Simulation summary

Q: What does PBEsol give for YMnCoGe2 (F222)?
A: The density of states within about 0.4 eV of the Fermi level is 0.828 states/eV per atom, the spin polarisation near the Fermi level is -26.58 %, the highest zone-centre vibration of the computed cell is 303.9 cm⁻¹ and the largest spin moment on one atom is 2.234 μB.

Q: What does rSCAN give for ferrous sulfide (No. 194)?
A: The density of states within about 0.4 eV of the Fermi level is 0.888 states/eV per atom.

Q: What does r²SCAN+rVV10 give for MgHgIrCu3 (R3m)?
A: The density of states within about 0.4 eV of the Fermi level is 0.402 states/eV per atom and the energy of mixing from Mg2IrCu3 and Hg2IrCu3 in the R-3m structure is -33.62 meV/atom.

Q: What does HISS+SOC give for MgLaAgSi2 (F222)?
A: The density of states within about 0.4 eV of the Fermi level is 0.294 states/eV per atom.

Q: What does WC give for Y3PdAg2 (No. 123)?
A: The density of states within about 0.4 eV of the Fermi level is 0.759 states/eV per atom.

Task: estimate the rev-vdW-DF2 result for ordered PtS0.75Se1.25 (No. 156) (ε_biax = +3% in the (0001) plane).
Answer: density of states within about 0.4 eV of the Fermi level 0.269 states/eV per atom

Q: What does PBEsol give for La4Pd3O8 (No. 139)?
A: The density of states within about 0.4 eV of the Fermi level is 0.152 states/eV per atom.

Task: estimate the PBEsol result for NbW4RuC6 (No. 187).
Answer: density of states within about 0.4 eV of the Fermi level 0.319 states/eV per atom, shear modulus (Hill average) 236.9 GPa, Young's modulus (Hill average) 587.9 GPa, elastic constant C11 657.1 GPa, elastic constant C12 232.2 GPa and elastic constant C13 182.9 GPa

Task: estimate the MS-B86bl result for Cu3ZnO4 (No. 215).
Answer: density of states within about 0.4 eV of the Fermi level 0.945 states/eV per atom

Task: estimate the LDA result for YBC (P-6m2).
Answer: density of states within about 0.4 eV of the Fermi level 0.131 states/eV per atom

Q: What does HSE06 give for CsCl-type iron monoaluminide (remark: doubtful: the run may have ended in a false, metastable or unconverged electronic or spin state)?
A: The density of states within about 0.4 eV of the Fermi level is 0.761 states/eV per atom, the spin polarisation near the Fermi level is -82.36 % and the largest spin moment on one atom is 0.932 μB.
As measured, it has an ordered moment of 0 μB (for Fe).

Task: estimate the LDA result for Nb2VAu2 (No. 69).
Answer: density of states within about 0.4 eV of the Fermi level 0.743 states/eV per atom

Task: estimate the r2SCAN result for ordered Ge0.25Sn0.625Si0.125 (No. 35).
Answer: density of states within about 0.4 eV of the Fermi level 0.101 states/eV per atom, highest zone-centre vibration of the computed cell 342.6 cm⁻¹ and energy of mixing from GeSi3 and GeSn3 in the Cmme structure 45.12 meV/atom

Q: What does OFR2 give for Hf2NbSe6 (R-3)?
A: The density of states within about 0.4 eV of the Fermi level is 0.474 states/eV per atom.

Task: estimate the PBEsol result for La2YInN (P4/mmm).
Answer: density of states within about 0.4 eV of the Fermi level 0.518 states/eV per atom, shear modulus (Hill average) 49.78 GPa, Young's modulus (Hill average) 123.2 GPa, highest zone-centre vibration of the computed cell 348.1 cm⁻¹, Poisson's ratio (Hill average) 0.237 and longitudinal speed of sound in a polycrystal 4.649 km/s

Task: estimate the rMS-RPBEl result for La2W4SiGe3C2 (No. 107).
Answer: density of states within about 0.4 eV of the Fermi level 0.448 states/eV per atom

Q: What does rVV10 give for MgCu4P2 (No. 136)?
A: The density of states within about 0.4 eV of the Fermi level is 0.165 states/eV per atom.

Task: estimate the optB88-vdW result for NbNiPt (No. 15).
Answer: density of states within about 0.4 eV of the Fermi level 0.683 states/eV per atom

Q: What does PBEsol give for CrWCl5F (No. 1) (remark: not the ground state)?
A: The density of states within about 0.4 eV of the Fermi level is 0.653 states/eV per atom, the spin polarisation near the Fermi level is -23.79 %, the largest spin moment on one atom is 2.716 μB and the energy of mixing from CrWF6 and CrWCl6 in the R-3 structure is 33.26 meV/atom.

Q: What does WC give for AgSO4 (P-1)?
A: The density of states within about 0.4 eV of the Fermi level is 0.334 states/eV per atom.

Task: estimate the optB88-vdW result for Sc6Bi2SbS3 (No. 12) (+1.6% [010] uniaxial strain).
Answer: density of states within about 0.4 eV of the Fermi level 0.524 states/eV per atom

Task: estimate the LDA result for MoRuCoSi3 (No. 25).
Answer: density of states within about 0.4 eV of the Fermi level 0.457 states/eV per atom

Q: What does r2SCAN give for ZrV2N3 (No. 155) (at the lattice parameters of ZrNb2N3)?
A: The density of states within about 0.4 eV of the Fermi level is 0.394 states/eV per atom, the spin polarisation near the Fermi level is -27.18 % and the largest spin moment on one atom is 1.599 μB.

Task: estimate the HSE06 result for NbZr3Ti2N6 (No. 164).
Answer: density of states within about 0.4 eV of the Fermi level 0.333 states/eV per atom